Simulation summary

Li6FeN4 (P42/nmc) | r²SCAN | largest spin magnetic moment in an atom-centered sphere 1.39 μB
FeF2 (Pbca) | r2SCAN+U | largest spin magnetic moment in an atom-centered sphere 3.47 μB | avg. spin splitting (VBM − 1 eV to VBM) 0.005 eV | mean spin splitting ⟨ΔEs⟩ of the empty bands (lowest 1 eV) 0.008 eV | energy by which the best altermagnetic configuration is favored over the best non-altermagnetic one 2.1 meV per magnetic atom; vs experiment: FeF2 (P42/mnm): ordered moment = 4 μB (for Fe, 23 K)
Ba3MnNb2O9 (P-3m1) | r2SCAN+U | largest spin magnetic moment in an atom-centered sphere 4.23 μB; vs experiment: ordered moment = 4.91 μB (for Mn, 1.5 K, neutron powder diffraction)
Sc2Ti2Sn2N (I4/mmm) | r²SCAN | largest spin magnetic moment in an atom-centered sphere 0.38 μB
LaMn5Ge3 (Cmcm) | r²SCAN | largest spin magnetic moment in an atom-centered sphere 3.63 μB | energy by which the best altermagnetic configuration is favored over the best non-altermagnetic one -4.7 meV per magnetic atom
Ba3NiGe2O8 (P-3m1) | r2SCAN+U | largest spin magnetic moment in an atom-centered sphere 1.75 μB
ScCr6P4 (P-6m2) | r²SCAN | largest spin magnetic moment in an atom-centered sphere 2.79 μB
NbP4O12 (C2/c) | r²SCAN | largest spin magnetic moment in an atom-centered sphere 0.47 μB
monoclinic NaVO(PO4) | r2SCAN+U | largest spin magnetic moment in an atom-centered sphere 0.74 μB | energy by which the best altermagnetic configuration is favored over the best non-altermagnetic one -4.0 meV per magnetic atom
Hf4FeCo2 (R-3m) | r²SCAN | largest spin magnetic moment in an atom-centered sphere 1.01 μB
NiSbBO5 (C2/c) | r2SCAN+U | largest spin magnetic moment in an atom-centered sphere 1.69 μB
MnCuSb2 (P-3m1) | r²SCAN | largest spin magnetic moment in an atom-centered sphere 3.67 μB
La2Fe2B2C (C2/m) | r²SCAN | largest spin magnetic moment in an atom-centered sphere 1.06 μB
orthorhombic perovskite NaVF3 | r2SCAN+U | largest spin magnetic moment in an atom-centered sphere 2.27 μB | avg. spin splitting (VBM − 1 eV to VBM) 0.002 eV | mean spin splitting ⟨ΔEs⟩ of the empty bands (lowest 1 eV) 0.008 eV | energy by which the best altermagnetic configuration is favored over the best non-altermagnetic one 0.2 meV per magnetic atom
CoRhGa2 (P4/mmm) | r²SCAN | largest spin magnetic moment in an atom-centered sphere 0.98 μB
LaMn2AsN2 (P21/m) | r²SCAN | largest spin magnetic moment in an atom-centered sphere 1.35 μB